Calculated properties

Formula	Symmetry	Case	Functional	Remark	Computed band gap [eV]	experimental value
hexagonal CsMgCl3	P63/mmc	-3.6% biaxial strain in the (0001) plane	revPBE	-	5.55	unstrained CsMgCl3 (P63/mmc): band gap = 8.5 eV
HfZr2TiO8	Pmm2	-	r2SCAN+rVV10	-	2.76	-
NaIn3	Pm-3m	-	LDA	-	0.00	-
WMoSe2Te2	P-6m2	+1% equibiaxial strain in (0001)	GW (G0W0@LDA)	doubtful	0.95	-
MnFeTe2	P-3m1	uniaxial strain ε = +0.5% along [0001]	PBE	-	0.00	-
AgHf2Sb3	P-4m2	-	PBEsol	-	0.00	-
Hf2GeSiO8	I-4	+0.8% biaxial strain in the (001) plane	HSE06@PBE	-	6.48	-
Ca2PbSnO6	Pmm2	at the lattice parameters of Ca2TiSnO6	PBE	-	1.03	-
ThTi2O6	C2/m	+2% uniaxial strain along [001]	r2SCAN	-	3.43	-
TaWNi6	P-6m2	biaxially strained by -2.4% in the (0001) plane, cell otherwise fixed	r2SCAN	-	0.00	-
SrBaHf2O6	P4/mmm	-	HSE06@PBE	-	5.39	-
Sr2NiTeO6	I4/m	-	PBE	not the ground state	0.43	Sr2NiTeO6 (C2/m): band gap = 3.97 eV (powder, diffuse reflectance)
L12 TiPt3	-	-2.4% equibiaxial strain in (001)	r2SCAN	-	0.00	-
In3Ga5N8	P3m1	-	HSE06	-	1.27	-
berlinite AlPO4	P3221	+2.25% shear strain between [0001] and [11-20]	HSE06@PBE	-	7.44	unstrained AlPO4 (phase not stated): optical gap = 8.1 eV
MoTiS2Te2	-	2D slab	PBE	-	0.00	-